First-principles data

## GaIn₄P₃Sb₂ (space group R3m), (0001) in-plane biaxial strain of +0.75%
PBE results
calculated band gap Eg: 0.00 eV

## AlN₆Sc₂Y₃ (space group P3m1), P3m1 ordering, 21% unlike pairs
LDA results
remark: doubtful: the gap is so narrow that the bands may be crossed or inverted
calculated band gap Eg: 0.04 eV

## CoRh (space group R3̄m), (112̄0) in-plane biaxial strain of +1.2%
LAK results
calculated band gap Eg: 0.00 eV

## Ga₂La (space group P6/mmm), in the unit cell of LaCu₂
rSCAN results
calculated band gap Eg: 0.00 eV
lab value: unstrained Ga2La (P6/mmm): band gap = 0 eV (a metal, no gap)

## Cd₃SeTe₂ (space group P3m1)
GW (G₀W₀@PBE) results
calculated band gap Eg: 0.98 eV

## HfZrGe2O8 (space group I-4)
GW (G₀W₀@PBEsol) results
calculated band gap Eg: 6.06 eV

## N₅Ta₃ (space group Imm2)
HSE06@PBE results
calculated band gap Eg: 2.55 eV

## WMoO6 (space group Pmm2)
HSE06@PBE results
calculated band gap Eg: 1.84 eV

## AuCoNbY (space group Amm2), uniaxially strained by +0.75% along [001]
r2SCAN results
calculated band gap Eg: 0.00 eV

## Hf₂Ti₇ (space group Amm2), uniaxially strained by +2% along [100]
LDA results
calculated band gap Eg: 0.00 eV

## Ca2ZrTiO6 (space group P4/mmm), on the lattice of Pb2ZrTiO6
HSE06 results
calculated band gap Eg: 3.81 eV

## MoS₃SeW (space group Cm), strained +4.5% in shear between [001] and [010]
r2SCAN+D3(BJ) results
calculated band gap Eg: 1.06 eV

## GaInO₂ (space group R3m)
HSE06@PBE results
calculated band gap Eg: 0.57 eV

## GaGe2SbSe5 (space group P3m1)
HSE06 results
calculated band gap Eg: 0.42 eV

## AsBMnNi (space group Pm), at a pressure of 6 GPa
PBEsol results
calculated band gap Eg: 0.00 eV

## P₂PbSi (space group R3m), at a pressure of 8 GPa
PBE+rVV10L results
calculated band gap Eg: 0.00 eV

## SSeZn₂ (space group P3m1)
HSE06@PBE results
calculated band gap Eg: 2.55 eV

## HfO₄Zr (space group Pmmn)
PBEsol results
calculated band gap Eg: 4.17 eV

## Al₂GaN₃ (space group P3m1), (0001) plane strained biaxially by +3%, remaining dimensions unchanged
PBE+D3(BJ) results
calculated band gap Eg: 2.54 eV
lab value: Al2GaN3 (alloy, P63mc): band gap = 4.87 eV (film, optical transmittance and reflectance)

## AlAs₄Ga₃ (space group P3m1), uniaxially strained by -1.5% along [0001]
HSEsol results
calculated band gap Eg: 1.34 eV
lab value: Ga0.75Al0.25As (alloy, F-43m): band gap = 1.81 eV (film, 300 K, direct, reflectivity)

## Ga₂S₂Te (space group I4₁md), (001) in-plane biaxial strain of +0.8%
HSE06@PBE results
calculated band gap Eg: 2.93 eV

## O₆PbSrTiZr (space group Pmm2)
HSE06 results
calculated band gap Eg: 3.71 eV

## CuPt-type As₂GaIn
HSE06 results
calculated band gap Eg: 0.50 eV
lab value: Ga0.5In0.5As (alloy, F-43m): band gap = 0.72 eV (polycrystal, 300 K, direct, n = 5e16 to 2.5e18 cm-3, photoconductivity)

## Al₂Ga₃InN₆ (space group P3m1), (0001) plane strained biaxially by +2.25%, remaining dimensions unchanged
PBE0@PBE results
calculated band gap Eg: 2.76 eV